| compound | symmetry | functional | cell volume per atom [Å³ per atom] | expt. |
|---|---|---|---|---|
| Ga4AlB3N4As4 | P3m1 | DFT-PBEsol | 13.7 | - |
| YTaBr3Cl5 | P1 | SevenNet-l3i5+D3(BJ) (machine-learned potential) | 30.4 | - |
| zinc-blende CuCl | F-43m | PET-OMat-S+D3(BJ) (machine-learned potential) | 18.8 | volume 19.90 Å³/atom (diffraction) |
| GeSiCSn | Cm | DFT (r2SCAN) | 18.3 | - |
| ordered Si0.25Ge0.75O2 | C2 | DFT-PBEsol | 14.7 | - |
| CuAl3 | Pm-3m | EAM (force field) | 13.7 | - |
| Mn-Au compound MnAu4 | I4/m | DFT-PBEsol | 16.4 | - |
| strontium silver arsenide (SrAg2As2) | I4/mmm | PET-OMAD-S (machine-learned potential) | 21.5 | - |